In experiments on VNi3 (I4/mmm), the volume is 11.31 Å³/atom (diffraction).
Q: What does PET-OMat-S (machine-learned potential) give for D022 VNi3 (space group I4/mmm)?
A: The V/N is 11.2 Å³/atom.

Experimentally, Na2GeO3 (Cmc21) has a volume of 13.83 Å³/atom (diffraction).
Q: What does SOGGA give for orthorhombic sodium metagermanate (Na2GeO3) (space group Cmc2_1, #36)?
A: The V/N is 13.9 Å³/atom.

Task: estimate the PBEsol result for rhombohedral Hf4IrNi2Zn (space group R-3m, #166).
Answer: V/N 16.4 Å³/atom

Q: What does PET-OMat-S (machine-learned potential) give for rhombohedral Br3I3Rb2Zr (space group R3m, #160) ((1+1) SL)?
A: The V/N is 42.4 Å³/atom.

Task: estimate the r2SCAN+D3(BJ) result for rhombohedral Mg2NSc (space group R-3m, #166).
Answer: V/N 17.2 Å³/atom

Q: What does mBEEF give for hexagonal CHfNbS (space group P-6m2, #187)?
A: The V/N is 14.0 Å³/atom.

In the lab, AuSn (P63/mmc) shows a volume of 22.35 Å³/atom (diffraction).
Q: What does r2SCAN give for hexagonal AuSn (space group P6/mmm, #191) ((1+1) SL)?
A: The V/N is 23.0 Å³/atom.

Task: estimate the HSE06+D3 result for hexagonal ordered GaTe0.5S0.5 (space group P6_3mc, #186).
Answer: V/N 26.4 Å³/atom

Q: What does r2SCAN give for tetragonal BaCoFeP2 (space group I-4m2, #119)?
A: The V/N is 17.6 Å³/atom.

Task: estimate the PBEsol result for tetragonal CGeSn (space group I4_1md, #109).
Answer: V/N 18.3 Å³/atom

Q: What does PBEsol give for orthorhombic GeNbPt (space group Pnma, #62)?
A: The V/N is 15.7 Å³/atom.

Task: estimate the rev-vdW-DF2 result for monoclinic ordered Zr0.5Ti0.5S2 (space group P2/m, #10).
Answer: V/N 20.6 Å³/atom

Task: estimate the PBEsol result for TiTaBi (space group P4/nmm).
Answer: V/N 19.3 Å³/atom

Q: What does MACE-MPA-0 (machine-learned potential) give for NbRuO4 (space group Pmn21) (2 + 2 superlattice)?
A: The V/N is 11.8 Å³/atom.

Q: What does PBEsol give for orthorhombic CoNiSi2 (space group Pmm2, #25) ((3+3) SL)?
A: The V/N is 11.1 Å³/atom.

Q: What does PBEsol give for orthorhombic MoNi4V (space group Pmmm, #47) ((1+1) SL)?
A: The V/N is 11.5 Å³/atom.